First-principles data

We ran hybrid DFT (HSE06) on orthorhombic KPdF5 in No. 19 and found that its theoretical direct band gap is 3.68 eV. We ran hybrid DFT (HSE06) on orthorhombic BNH in No. 63 and found that its theoretical direct band gap is 5.46 eV. When orthorhombic HBr in No. 62 is calculated with hybrid DFT (HSE06), the theoretical direct band gap is 5.96 eV. We ran DFT (r2SCAN) on orthorhombic KSrBi in No. 62 and found that its theoretical direct band gap is 1.25 eV. We ran HSEsol on orthorhombic Cu2B2Se3S in No. 31 and found that its theoretical direct band gap is 1.87 eV, its theoretical SOC-corrected band gap is 1.61 eV, its theoretical density is 5.46 g cm⁻³ and its energy relative to competing phases is 39 meV/atom. When rhombohedral Sr2HfZrN4 in No. 166 is calculated with hybrid DFT (HSE06), the theoretical direct band gap is 1.78 eV, the theoretical density is 7.26 g cm⁻³ and the energy relative to competing phases is 11 meV/atom. When tetragonal CaLaBC2 in No. 107 is calculated with hybrid DFT (HSE06), the theoretical direct band gap is 0.26 eV. When tetragonal BePtS2 in No. 131 is calculated with hybrid DFT (HSE06), the theoretical direct band gap is 2.56 eV. We ran hybrid DFT (HSE06) on triclinic CsScBr4 in No. 2 and found that its theoretical direct band gap is 4.52 eV, its theoretical SOC-corrected band gap is 4.42 eV, its theoretical density is 3.60 g cm⁻³ and its energy relative to competing phases is 16 meV/atom. We ran hybrid DFT (HSE06) on hexagonal KTaTe2 in No. 194 and found that its theoretical direct band gap is 1.04 eV. When beta-cristobalite SiO2 in No. 122 is calculated with hybrid DFT (HSE06), the theoretical direct band gap is 7.59 eV, the theoretical density is 2.16 g cm⁻³ and the energy relative to competing phases is -376 meV/atom. Measurements on SiO2 (P42/mnm) find an optical gap of 8.75 eV (single crystal, 290 K, optical absorption threshold). Measurements on SiO2 (hexagonal) find a density of 2650 kg/m³ (298 K). When delafossite CuInO2 in No. 166 is calculated with hybrid DFT (HSE06), the theoretical direct band gap is 2.67 eV and the theoretical SOC-corrected band gap is 1.72 eV.